vdW-DF2 gives Ca4LaO(BO3)3 [Cm] a lattice constant a of 8.279 Å, a lattice constant b of 16.401 Å, a lattice constant c of 3.678 Å and a cell angle β of 101.28 degrees. In the lab, Ca4LaO(BO3)3 (Cm) shows a = 8.168, b = 16.081, c = 3.63 Å (X-ray diffraction, on the paper's own axes).